Calculated properties

1. orthorhombic Cl3KMg: r2SCAN+rVV10 theoretical min. direct gap 5.96 eV
2. STl (3 3 1) (Fm-3m): PBE γ_surf 0.14 J m⁻²
3. TlGaO2 (R32): HSE06 theoretical min. direct gap 3.36 eV
4. ATO-type AlAsO4 with Si and a proton: r2SCAN-D4 NH3 binding energy 130 kJ mol⁻¹, PH3 binding energy 61.6 kJ mol⁻¹, D_calc 2.57 g/cm³
5. BaGaHPb (01-11) (P3m1): r2SCAN+rVV10 γ_surf 0.80 J m⁻²
6. BLaPd3 (1 0 0) (Pm-3m): r2SCAN+rVV10 (remark: perhaps lowered by a distortion) γ_surf 1.37 J m⁻²
7. NaYSi2N4 (I-4): a calculation of Ce³⁺'s light (PBEsol ΔSCF and a learned potential's force constants) width of each of the two Ce³⁺ emission bands at 300 K 154 meV
8. CuInSe2 with Li impurities at 10^15.7 cm⁻³, obtained under growth conditions of T = 450 °C, anion share 1 and Cu share 0.5: VASP (PBEsol with hybrid band edges) base-10 logarithm of the hole concentration per cm³ 16.21, E_A − E_V 0.0386 eV, common logarithm of the compensating charge per cubic centimetre 20.3, supersaturation Δμ -0.869 eV
9. HgInPt2 (1 0 1) (I4/mmm): PBE work function 4.19 eV
10. Si: the Si(001) surface with 1 Cl, 1 Ge and 3 H added, structure c76851: r2SCAN energy relative to the initial configuration -0.79 eV
11. Ge:P (50 nm, 2×10¹⁹ cm⁻³) on Ge:Ga (1×10¹⁶ cm⁻³) annealed for 2500 s at 550 °C: VASP (PBE) active dopant concentration at the surface 1.93 10¹⁹ cm⁻³
12. Ca4CdO5 (C2/m): r2SCAN ionisation energy of a hydrogen-like donor 40.01 meV, effective Bohr radius of a hydrogenic donor 12.1 Å, effective static dielectric constant seen by a point charge 14.6
13. Ta5Ga3 (P63/mcm), (10-12) surface: r2SCAN γ_surf 1.98 J m⁻²
14. Y3CNF2 (P21/m): r2SCAN weighted surface energy of the Wulff shape 0.56 J m⁻², Wulff area fraction of the main facet family 61 %, ECS flatness 3.53, elongation of the equilibrium morphology 1.01, sphericity of the Wulff shape 0.66, nanoparticle formation energy (size 5 nm) -2.371 eV atom⁻¹
15. CdI2O2Pb2 (C2/m): r2SCAN+rVV10 formation energy from the elements -1.10 eV atom⁻¹
16. GaN: GaN with 1 C, 1 O and 1 H added, and 2 Ga and 1 N removed, structure ef134e: our DFT code (PBEsol) energy relative to the initial configuration 0.12 eV